Calculated properties

Q: What does PBE give for YPb$_{3}$ (space group Pm-3m)?
A: The ρ is 10.04 g cm⁻³, the mean nearest-neighbour distance is 3.464 Å, the lattice constant a is 4.899 Å and the average nearest-neighbor distance at the 12-coordinate Pb site is 3.464 Å.
In the lab, it shows a = 4.823 Å (diffraction).

Task: estimate the PBE result for a 2D slab of ordered W$_{0.5}$Mo$_{0.5}$O$_{3}$ (isotropic in-plane strain of +1.6%) (remark: doubtful).
Answer: EA 6.72 eV

Q: What does PBEsol give for SnZnSi2O6 (space group C2/c)?
A: The ΔE$_{f}$ is -2.24 eV per atom.

Q: What does r2SCAN give for Ca2LaTaN4 (space group I-4m2)?
A: The calculated VBM–CBM gap is 0.00 eV.

Q: What does r2SCAN give for In$_{2}$Ga$_{2}$AlP$_{5}$ (space group R3m) ((0001)-plane biaxial strain: -3.6%)?
A: The mean atomic volume is 21.2 Å3/atom.

Task: estimate the PBE result for Sr$_{2}$HfTiO$_{6}$ (space group P4/m) ((001)-plane biaxial strain: -0.75%).
Answer: lattice constant a 5.625 Å, lattice constant c 4.105 Å, ρ 6.362 g cm⁻³, mean nearest-neighbour distance 2.126 Å, minimum distance from Hf to its nearest neighbors 2.053 Å and first-shell Hf bond distance (max.) 2.066 Å

Q: What does PBEsol give for ordered Hf$_{0.75}$Zr$_{0.25}$Se$_{2}$ (space group Amm2) (remark: doubtful: the gap is so narrow that the bands may be crossed or inverted)?
A: The calculated VBM–CBM gap is 0.08 eV.

Task: estimate the BLYP result for Ga$_{2}$NAs (space group R3m).
Answer: mean atomic volume 18.7 Å3/atom

Q: What does PBEsol give for Sr2PtSO6 (space group I4/m)?
A: The hole eff. mass (directional harmonic avg.) is 1.739 m₀.

Q: What does BLYP give for ordered W$_{0.5}$Mo$_{0.5}$N (space group P-6m2) ((0001)-plane biaxial strain: -2%)?
A: The mean atomic volume is 10.4 Å3/atom.

Q: What does r2SCAN give for Ba$_{3}$VMn$_{2}$O$_{9}$ (space group R-3m)?
A: The maximum local spin moment is 3.310 μ_B.

Q: What does PET-OMAD-S+D3(BJ) (machine-learned potential) give for ordered GaTe$_{0.75}$Se$_{0.25}$ (space group P3m1) ((0001)-plane biaxial strain: +0.75%)?
A: The mean atomic volume is 27.0 Å3/atom.